DFT results

Formula & Space group & Case & Method & Remark & Result & observed \\
\hline
SnCdO₂ & - & 2D sheet & DFT (LDA) & without LO-TO splitting & ω_max(Γ) 554 cm⁻¹ & - \\
MgAg2CrF7 & Imma & - & DFT (r2SCAN) & - & largest single-site spin moment (m_max) 2.880 μ_B & - \\
rutile TiO₂ & - & -0.75% biaxial strain in the (001) plane & DFT (r2SCAN) & - & minimum optical phonon frequency ω_min at the Γ point (imaginary modes negative) 82.78 cm⁻¹ & - \\
In3GaSe3S & P3m1 & +1.2% biaxial strain in the (0001) plane & PET-OMat-S+D3(BJ) (machine-learned potential) & - & minimum optical phonon frequency ω_min at the Γ point (imaginary modes negative) 18.14 cm⁻¹ & - \\
zinc-blende AlAs & F4̄3m, cubic & -1.5% uniaxial strain along [111] & GFN1-xTB (tight binding) & - & ΔE vs. the undeformed cell 1.480 meV atom⁻¹; σ (uniaxial, tension positive) -1.430 GPa & - \\
Ni3Cu3Sn2 & Pmm2 & +1% biaxial strain in the (100) plane & vdW-DF & - & D(E) averaged from about 0.2 eV below to about 0.2 eV above E_F 0.528 states/eV per atom & - \\
In₂GaAsSb₂ & P3m1, trigonal & +1% uniaxial strain along [1-100] & DFT-PBE & - & mean strain normal to the load axis -0.285 % & - \\
MgHg₅O₆ & Cm, monoclinic & - & DFT-PBE & - & crystallographic density D_x 8.940 g cm⁻³; mean nearest-neighbour (NN) spacing 2.187 Å; unit-cell edge length a 13.56 Å; lattice constant b 3.625 Å; c 8.739 Å; β angle of the conventional unit cell 103.7 degrees & - \\
orthorhombic MgGeN₂ & Pna2₁, orthorhombic & +0.75% biaxial strain in the (001) plane & DFT-PBEsol & - & computed E_gap 2.6 eV & MgGeN2 (Pna21): band gap = 4.28 eV (film, optical transmittance) \\
PtTa4C4Sn & P3m1 & at 3 GPa & DFT-PBEsol & - & relative volume change -1.625 % & - \\
NiAuIn2 & P2/m & -1.5% biaxial strain in the (100) plane & DFT-PBE & - & atomic volume 20 Å³ per atom & - \\
Ru3Pd2Ge2Si3 & Cmmm & at 4.5 GPa & DFT-PBEsol & - & atomic volume 13 Å³ per atom & - \\
MgCu₂O₃ & Cmc2₁, orthorhombic & - & MACE-MPA-0 (machine-learned potential) & - & E_form -1.3 eV per atom & - \\
Ga₂PSb & R3m, rhombohedral & on the lattice of In2PSb & HSEsol & - & computed E_gap 0.0 eV & - \\
Au3InBi & P2/m & -3% biaxial strain in the (001) plane, other dimensions held & DFT-PBEsol & - & mean biaxial stress (tension positive) -6.986 GPa & - \\
La₂AuCoSb₄ & P4̄m2, tetragonal & -1.5% biaxial strain in the (001) plane & DFT (LDA) & doubtful & ΔE vs. the undeformed cell 3.721 meV atom⁻¹ & - \\
KLiNb₂O₆ & C2, monoclinic & +1.6% biaxial strain in the (001) plane & DFT (r2SCAN) & doubtful & effective mass of electrons 3.82 m_e & - \\
CsCl-type RuSi & - & - & DFT-PBEsol & - & D(E) averaged from about 0.2 eV below to about 0.2 eV above E_F 0.116 states/eV per atom; Hill-averaged shear modulus G_H 120.5 GPa; Young's modulus (Voigt–Reuss–Hill average) 316.1 GPa; C11 540.1 GPa; C12 148.3 GPa; C44 86.17 GPa & - \\
Co₃TlN & Pm3̄m, cubic & no spin & DFT-PBE & doubtful & D(E) averaged from about 0.4 eV below to about 0.4 eV above E_F 1.295 states/eV per atom & - \\
double perovskite Ca₂TiSiO₆ & - & - & DFT-PBE & - & reciprocal of the direction-averaged inverse hole effective mass 1.041 m_e & - \\
rhombohedral BiFeO3 & R3c & +3.6% biaxial strain in the (0001) plane & DFT-PBE & - & magnetic moment per atom 0.0 Bohr magnetons per atom & BiFeO3 (perovskite): saturation moment per atom = 0.01 μB (in a saturating field, 5 K, weak ferromagnetism of canted antiferromagnet, epitaxial film, SQUID magnetometry) \\
zinc-blende SiGe & - & - & GFN1-xTB (tight binding) & - & computed smallest valence-to-conduction band gap at the same k-point 1.857 eV & - \\
Mg₅Zn₂O₇ & C2/m, monoclinic & +3% uniaxial strain along [010] & r2SCAN+D4 & - & reciprocal of the direction-averaged inverse hole effective mass 2.097 m_e & - \\
Ni₃Ag₃In₂ & R3m, rhombohedral & at 3 GPa & PET-OMAD-S (machine-learned potential) & - & atomic volume 15 Å³ per atom & - \\
CoAuRuAl & Pmmm, orthorhombic & at 9 GPa & DFT-PBEsol & - & unit-cell edge length a 3.964 Å; lattice constant b 3.299 Å; c 3.984 Å; crystallographic density D_x 12.24 g cm⁻³; mean nearest-neighbour (NN) spacing 2.579 Å; mean distance between the cobalt site and the 12 closest atoms 2.658 Å & - \\
CsNaF2 & R-3m & +1% biaxial strain in the (0001) plane & PET-OMAD-S+D3(BJ) (machine-learned potential) & - & atomic volume 18 Å³ per atom & - \\
SbInSeTe2 & - & sheet & DFT-PBE & doubtful & electron affinity 4.3 eV & - \\
alpha-NaOH & - & - & DFT-PBE & doubtful & minimum optical phonon frequency ω_min at the Γ point (imaginary modes negative) -191.1 cm⁻¹ & - \\
GeBi₂Te₄ & - & 2D sheet & HSE06@PBE & doubtful & IP 4.9 eV & - \\
Ga₂AlAs₃ & I4̄m2, tetragonal & - & MACE-MPA-0 (machine-learned potential) & - & Debye temperature (elastic) 315.0 K & - \\
Ta₃Se₄S₂ & - & 2D sheet, on the lattice of Pt3Se4S2 & DFT (LDA) & - & D(E) averaged from about 0.2 eV below to about 0.2 eV above E_F 0.546 states/eV per atom & - \\
NbPbS₂ & P6₃/mmc, hexagonal & - & DFT (LDA) & - & computed E_gap 0.0 eV & - \\